DFT results

lithium barium hafnium oxide (Li2BaHfO4) in I-42m, #121; PBEsol+U (remark: without LO-TO splitting); highest optical phonon frequency at Γ 691 cm-1
Zr2TiCu intermetallic in P4/mmm, #123, ε_biax = +1% in the (100) plane; r2SCAN (remark: without LO-TO splitting); highest optical phonon frequency at Γ 229 cm-1
h-BN-type magnesia, under 2 GPa; r2SCAN (remark: without LO-TO splitting); highest optical phonon frequency at Γ 572 cm-1; vs lab value: MgO (rocksalt, Fm-3m) at ambient pressure: highest zone-centre phonon = 396.5 cm⁻¹ (single crystal, 295 K, infrared reflectance)
PtCu4 in I4/m; PET-OMat-S (machine-learned potential) (remark: without LO-TO splitting); highest optical phonon frequency at Γ 216 cm-1
AsSeCl in P3m1, #156, ε_biax = -1.5% in the (0001) plane; rVV10 (remark: without LO-TO splitting); highest optical phonon frequency at Γ 268 cm-1
CsLi2AsBr6 in R-3; PET-OMat-S (machine-learned potential) (remark: without LO-TO splitting); highest optical phonon frequency at Γ 269 cm-1
Mn (manganese metal) in R-3m, #166, ε_biax = -2% in the (0001) plane; r2SCAN (remark: without LO-TO splitting); highest optical phonon frequency at Γ 285 cm-1
TaMoPt2 intermetallic in Pmmm, #47; MACE-MPA-0 (machine-learned potential) (remark: without LO-TO splitting); highest optical phonon frequency at Γ 179 cm-1
TaAu3 intermetallic in Pmmn, #59; r2SCAN (remark: without LO-TO splitting); highest optical phonon frequency at Γ 168 cm-1
In3Al2N3As2 in R3m, #160; r2SCAN (remark: without LO-TO splitting); highest optical phonon frequency at Γ 662 cm-1
scheelite-type SrMoO4 in I41/a, +4.5% biaxial strain in the (100) plane; r2SCAN (remark: without LO-TO splitting); highest optical phonon frequency at Γ 896 cm-1; vs lab value: unstrained SrMoO4 (I41/a): highest zone-centre phonon = 888 cm⁻¹ (spontaneous Raman)
BaSrCa2As2O in I4mm, #107, with the lattice vectors of BaSrCa2Sb2O; r2SCAN (remark: without LO-TO splitting); highest optical phonon frequency at Γ 310 cm-1